Calculated properties

orthorhombic VNbO<sub>4</sub> (Cmmm, No. 65), +2% (100) biaxial strain by AM05 => DOS within ~0.2 eV of E<sub>F</sub> 0.661 states/eV per atom, spin polarization near E<sub>F</sub> 89.80 %, highest spin magnetic moment among all atomic sites 1.681 μ_B
tetragonal Lu<sub>2</sub>RuFeSi<sub>2</sub> (P-4m2, No. 115) by PET-OMat-S (machine-learned potential) (remark: without LO-TO splitting) => maximum zone-center phonon frequency (no LO-TO splitting) 387 cm^-1
MgCoO2 (P3m1) by vdW-DF2 (remark: not the ground state; doubtful: it includes the strain energy of another functional's geometry) => ΔH<sub>f</sub> -1.99 eV atom⁻¹
monoclinic ordered Mg<sub>0.25</sub>Hg<sub>0.75</sub>Se (Pm, No. 6) by DFT-PBEsol => avg. 1NN shell distance (Se site) 2.629 Å
monoclinic RuTaNbO<sub>6</sub> (C2/m, No. 12) by SevenNet-0 (machine-learned potential) => volume per atom 11.8 Å³/atom
NaAg3Al (P6/mmm) by DFT-PBE => ΔH<sub>f</sub> -0.05 eV atom⁻¹
orthorhombic Rb<sub>2</sub>NiTe<sub>2</sub> (Immm, No. 71), +3% shear, axes [100] and [010] by DFT-PBE (remark: without LO-TO splitting) => maximum zone-center phonon frequency (no LO-TO splitting) 230 cm^-1
orthorhombic ordered W<sub>0.75</sub>Mo<sub>0.25</sub>SSe (Pmm2, No. 25), under biaxial strain of +2% in the (010) plane, other dimensions fixed by HSE06@PBE => calculated direct gap E<sub>g</sub>,dir 1.267 eV
orthorhombic ordered PbZr<sub>0.5</sub>Ti<sub>0.5</sub>O<sub>3</sub> (Pmm2, No. 25), -1% (010) biaxial strain by DFT (LDA) => volume per atom 13.0 Å³/atom
rhombohedral TaZrSi<sub>2</sub> (R-3m, No. 166) by PW91 => DOS(E<sub>F</sub>) 0.631 states/eV per atom, Fermi velocity averaged over the Fermi surface 4.959 10⁵ m/s
SrYFe4O7 (C2) by PBE+U => volume per atom 13.9 Å³/atom
orthorhombic ordered W<sub>0.5</sub>Mo<sub>0.5</sub>Ni (Pmm2, No. 25) by DFT-PBEsol => cell parameter a 2.618 Å, lattice constant b 4.244 Å, c 4.615 Å, mass density 12.87 g/cc, average nearest-neighbour interatomic distance 2.579 Å, shortest bond length from W to its first coordination sphere 2.589 Å
monoclinic In<sub>3</sub>Sb<sub>3</sub>Se<sub>4</sub>Te<sub>5</sub> (Cm, No. 8) by r2SCAN+rVV10 (remark: doubtful: it includes the strain energy of another functional's geometry) => ΔH<sub>f</sub> -0.32 eV atom⁻¹
orthorhombic ordered In<sub>0.5</sub>Ga<sub>0.5</sub>P<sub>0.5</sub>As<sub>0.5</sub> (Pmm2, No. 25) by PET-OMat-S (machine-learned potential) => ΔH<sub>f</sub> -0.28 eV atom⁻¹
InAlAsSb (R3m), -1.2% biaxial strain in the (0001) plane by PET-OMAD-S (machine-learned potential) => volume per atom 28.1 Å³/atom
trigonal GeSi<sub>5</sub>C<sub>6</sub> (P3m1, No. 156) by GFN1-xTB (tight binding) => volume per atom 11.4 Å³/atom
zinc-blende indium antimonide (F-43m, No. 216) by DFT-PBE => volume per atom 36.5 Å³/atom; vs observed: volume 33.98 Å³/atom (diffraction)
SrPbO3 (I4/mcm) by DFT (LDA) => calculated direct gap E<sub>g</sub>,dir 0.259 eV; vs observed: SrPbO3 (Pnma): band gap 1.76 eV (optical)
hexagonal NbCu<sub>2</sub> (P6<sub>4</sub>22, No. 181), at 4.5 GPa by DFT-PBE => cell parameter a 4.574 Å, c 6.959 Å, mass density 8.693 g/cc, average nearest-neighbour interatomic distance 2.573 Å, shortest bond length from Nb to its first coordination sphere 2.618 Å, distance from niobium to the furthest atom in its first coordination sphere 2.685 Å
Ge2BiSbS5 (Cm), -0.5% uniaxial strain along [001] by DFT-r2SCAN => distance from germanium to the furthest atom in its first coordination sphere 3.462 Å, avg. transverse strain ε<sub>T</sub> 0.129 %
trigonal ordered Mg<sub>0.5</sub>Zn<sub>0.5</sub>O (P3m1, No. 156), -2% [0001] uniaxial strain by DFT-PBE => cell parameter a 3.320 Å, c 5.104 Å, mass density 4.147 g/cc, average nearest-neighbour interatomic distance 1.993 Å, shortest bond length from O to its first coordination sphere 1.984 Å, distance from oxygen to the furthest atom in its first coordination sphere 2.005 Å
W2SSe3 (Pmn21), +5.4% shear strain between [100] and [010] by GFN1-xTB (tight binding) => E<sub>strained</sub> − E<sub>unstrained</sub> 2.483 meV per atom, stress in shear 0.709 GPa
Pb6Cd2S3Se5 (Pm) by DFT-r2SCAN => reciprocal of the direction-averaged inverse hole effective mass 0.300 mₑ
SnGeF8 (C2/m) by PBE+D3(BJ) => electron band mass 0.65 mₑ
tetragonal Fe<sub>2</sub>Co<sub>3</sub>Pd<sub>3</sub> (P4mm, No. 99), in the Fe<sub>2</sub>Co<sub>3</sub>Ni<sub>3</sub> lattice by DFT-PBE => magnetization M 1.33 μB/atom
rhombohedral ordered SnS<sub>0.5</sub>Se<sub>0.5</sub> (R-3m, No. 166), in the Pb<sub>2</sub>SSe lattice by MACE-MPA-0 (machine-learned potential) (remark: without LO-TO splitting) => maximum zone-center phonon frequency (no LO-TO splitting) 160 cm^-1
rhombohedral ordered In<sub>0.5</sub>Al<sub>0.5</sub>P<sub>0.5</sub>Sb<sub>0.5</sub> (R3m, No. 160), +2% (0001) biaxial strain by DFT-PBEsol => E<sub>strained</sub> − E<sub>unstrained</sub> 8.061 meV per atom, average in-plane normal stress (+ tensile, − compressive) 2.313 GPa
rhombohedral Cd<sub>5</sub>Zn<sub>2</sub>SSe<sub>6</sub> (R3m, No. 160), +1.5% (10-10) biaxial strain by MACE-MPA-0 (machine-learned potential) => volume per atom 28.1 Å³/atom
PtCo2NiB4 (Pm), -1% biaxial strain in the (100) plane by DFT-PBEsol => DOS within ~0.2 eV of E<sub>F</sub> 0.524 states/eV per atom, E<sub>strained</sub> − E<sub>unstrained</sub> 2.119 meV per atom, average in-plane normal stress (+ tensile, − compressive) -3.998 GPa
hexagonal ordered W<sub>0.5</sub>Mo<sub>0.5</sub>Te<sub>2</sub> (P-6m2, No. 187), at 4 GPa by rev-vdW-DF2 => volume strain ε<sub>V</sub> -7.602 %
Ga3P2As (Cc), -3% biaxial strain in the (001) plane, other dimensions held by HSE06@PBE => calculated direct gap E<sub>g</sub>,dir 2.422 eV
MoTe4Br, sheet, +1% uniaxial strain in its plane, at right angles to a shortest lattice vector by DFT-PBE => electron affinity 3.95 eV